First-principles data

When CTe in No. 198 is calculated with r2SCAN+rVV10, the volume is 19.1 Å³ per atom.
When YIn2Al in P4/mmm is calculated with DFT-PBEsol, the volume is 22.1 Å³ per atom.
We ran hybrid DFT (HSE06) on InMnP in No. 129 and found that its volume is 15.2 Å³ per atom.
We ran MACE-MPA-0 (machine-learned potential) on Sc2ZrGaC in No. 123 and found that its volume is 17.9 Å³ per atom.
When ordered Cs2Si0.5Ge0.5S3 in No. 8 is calculated with optB88-vdW, the volume is 33.5 Å³ per atom.
When YLu2F3Br6 in No. 12 is calculated with rev-vdW-DF2, the volume is 27.7 Å³ per atom.
When ordered Ga0.25Al0.75Sb0.75As0.25 in No. 25 (+0.75% biaxial strain in the (100) plane) is calculated with DFT (r2SCAN), the volume is 27.9 Å³ per atom.
When MgBe5S2Te4 in No. 156 (-1.5% uniaxial strain along [0001]) is calculated with PBEsol+D3(BJ), the volume is 20.0 Å³ per atom.
When Mg5CdTeS2Se3 in No. 25 is calculated with hybrid DFT (HSE06), the volume is 20.9 Å³ per atom.
We ran hybrid DFT (HSE06) on LiC2O2 in No. 12 (+2% biaxial strain in the (010) plane) and found that its volume is 11.6 Å³ per atom.
When Ta4Nb4MnFe in No. 65 (+1.6% uniaxial strain along [010]) is calculated with DFT-PBEsol, the volume is 16.1 Å³ per atom.
We ran hybrid DFT (HSE06) on FrCsPb2F6 in No. 225 (-2.4% biaxial strain in the (111) plane) and found that its volume is 22.8 Å³ per atom.
When MgMnPt2 in No. 65 is calculated with DFT-PBEsol (remark: doubtful: it relaxed to a cell whose proportions differ from the given one's by over 8%), the volume is 14.9 Å³ per atom.
We ran rSCAN on WGe2 in No. 139 and found that its volume is 15.1 Å³ per atom.
When La2CoSn in No. 160 (+1.6% biaxial strain in the (11-20) plane) is calculated with hybrid DFT (HSE06), the volume is 27.6 Å³ per atom.
We ran DFT (r2SCAN) on Ti3Nb2Au in No. 123 and found that its volume is 17.1 Å³ per atom.
We ran DFT-PBEsol on Hg2Cd3S2Te3 in Imm2 and found that its volume is 30.3 Å³ per atom.
When cubic BP is calculated with GFN1-xTB (tight binding), the volume is 12.0 Å³ per atom. In experiments on it, the volume is 11.77 Å³/atom (diffraction).
When NaTlSe2S in No. 8 is calculated with DFT (LDA), the volume is 25.2 Å³ per atom.
When B1-MoN in No. 225 is calculated with SevenNet-l3i5 (machine-learned potential), the volume is 10.3 Å³ per atom. Experiment gives MoN (P63mc) a volume of 10.01 Å³/atom (diffraction).
When CsPbI3 in No. 167 is calculated with PBEsol+D3(BJ), the volume is 44.6 Å³ per atom. Measurements on CsPbI3 (Pnma) find a volume of 47.46 Å³/atom (295 K, diffraction).
When ordered Hf1.5Ti0.5Pb in No. 42 is calculated with DFT (r2SCAN), the volume is 22.4 Å³ per atom.
We ran r2SCAN+D3(BJ) on C5As4 in No. 161 and found that its volume is 22.7 Å³ per atom.
We ran PET-OMAD-S (machine-learned potential) on ordered Sc0.5In0.5N in No. 59 (at 2 GPa) and found that its volume is 11.7 Å³ per atom.